Computed values

formula & symmetry & theory & modulus of rigidity [GPa] & Young's modulus [GPa] & expt. \\
\hline
ScTaO4 & P21/c & r2SCAN meta-GGA & 107 & 275 & - \\
orthorhombic-I hafnium(IV) oxide & - & r2SCAN meta-GGA & 124 & 317 & HfO2 (P21/c): shear modulus 109.2 GPa (powder, sonic resonance at room temperature); HfO2 (phase not stated): Young's modulus 220 GPa \\
Ti$_2$Zn$_3$Al$_3$ & #47 & DFT (PBEsol) & 84 & 202 & - \\
PbSn$_2$GeTe$_4$ & #8 & r²SCAN+rVV10 & 22 & 55 & - \\
PdBe$_2$ & #166 & DFT (PBEsol) & 69 & 184 & - \\
δ-WN & P-6m2 & r2SCAN meta-GGA & 177 & 463 & WN (phase not stated): Young's modulus 390 GPa (single crystal) \\
Mg$_2$Ga$_2$WO$_4$(OH)$_2$Se$_2$ & #156 & r²SCAN+rVV10 & 30 & 78 & - \\
Li$_3$TaTe$_4$ & #215 & r²SCAN+rVV10 & 4 & 11 & - \\